Compound & Space group & Functional & Result & measured \\
\hline
β-divanadium nitride & - & r2SCAN & bulk modulus 287 GPa & - \\
orthorhombic Y2Au3Zn & Fmmm & r2SCAN & ħω_p (intraband, unscreened) 4.78 eV; lowest of the three principal unscreened plasma energies 4.24 eV; lowest plasmon energy 12.30 eV; plasmonic FOM (−Re ε/Im ε) at 633 nm 0.72; percentage of solar radiation absorbed by an opaque slab 33 %; daylight transmission at 10 nm thickness 41 % & - \\
orthorhombic Rb3TlTe4 & Immm & r2SCAN shifted to the HSE06 gap + spin-orbit coupling & n∞ 2.73; ion-clamped dielectric constant 7.43; n at 589 nm 2.72; static electronic birefringence 1.441; 589 nm birefringence 1.997; optical absorption edge at 1 μm⁻¹ (direct transitions only) 0.67 eV & - \\
monoclinic KTlZnCl4 & P21/m & r2SCAN+rVV10 shifted to the HSE06 gap & optical absorption edge at 1 μm⁻¹ (direct transitions only) 5.52 eV; calculated energy difference ΔE (absorption onset minus band gap) 0.17 eV; optical absorption edge at 10 μm⁻¹ (direct transitions only) 5.75 eV; α_dir(589 nm) 0.00 per μm; ideal solar cell efficiency for a 0.5 μm thick absorber with direct absorption only 0.0 % & - \\
tetragonal LiAg5Br8 & I-4 & r2SCAN+rVV10 & reflection dip wavelength λ_dip 650 nm; reflectance at the local minimum of the reflection spectrum 4 % & - \\
rhombohedral La2MgAl3 & R-3m & r2SCAN & absolute value of the nuclear quadrupole coupling constant of magnesium 0.337 MHz; highest nuclear quadrupole resonance frequency of magnesium 0.101 MHz; zz component of the Al electric-field-gradient tensor in its principal axis system 1.72 ×10²¹ V/m²; η of the EFG at Al 0.60; absolute value of the nuclear quadrupole coupling constant of aluminum 6.09 MHz; highest nuclear quadrupole resonance frequency of aluminum 1.72 MHz & - \\
ScTi2 & Cmcm & r2SCAN & shear modulus μ 40.1 GPa; Young's modulus (Y) 103 GPa; Poisson ratio (ν) 0.29; density ρ 3.94 g cm⁻³; B 81.9 GPa; universal anisotropy index A^U 0.45 & - \\
NaSn2 & C2/m & r2SCAN & bulk modulus 30 GPa & - \\
orthorhombic Ti6AlBi & Amm2 & r2SCAN & zz component of the Al electric-field-gradient tensor in its principal axis system 0.55 ×10²¹ V/m²; η of the EFG at Al 0.73; absolute value of the nuclear quadrupole coupling constant of aluminum 1.96 MHz; highest nuclear quadrupole resonance frequency of aluminum 0.542 MHz; zz component of the Bi electric-field-gradient tensor in its principal axis system 9.78 ×10²¹ V/m²; η of the EFG at Bi 0.39 & - \\
C8H8BrNO2 & P21 & r2SCAN+rVV10 & mean atomic volume 10.1 Å^3/atom & volume 10.97 Å³/atom (296 K, diffraction) \\
orthorhombic ScCoGe2 & Pbam & r2SCAN & net spin moment 0.05 Bohr magnetons per atom & - \\
orthorhombic ZrNi2B2 & Cmc21 & r2SCAN & zz component of the Zr electric-field-gradient tensor in its principal axis system 1.97 ×10²¹ V/m²; η of the EFG at Zr 0.81; absolute value of the nuclear quadrupole coupling constant of zirconium 8.40 MHz; highest nuclear quadrupole resonance frequency of zirconium 2.29 MHz & - \\